DFT results

LDA run on La₂NiO₆Zn (No. 148), ε_[0001] = +1.5%, uniaxial finished: volume = 11.1 Å³/atom
PET-OMat-S (machine-learned potential) run on AsB₂GaN₂ (No. 156) finished: volume = 10.6 Å³/atom
PBEsol run on B₂Co₂La (No. 139), +1.6% isotropic strain within the (001) plane finished: volume = 13.0 Å³/atom
PBEsol run on bcc Mo finished: volume = 15.4 Å³/atom [measured: volume = 15.59 Å³/atom (diffraction)]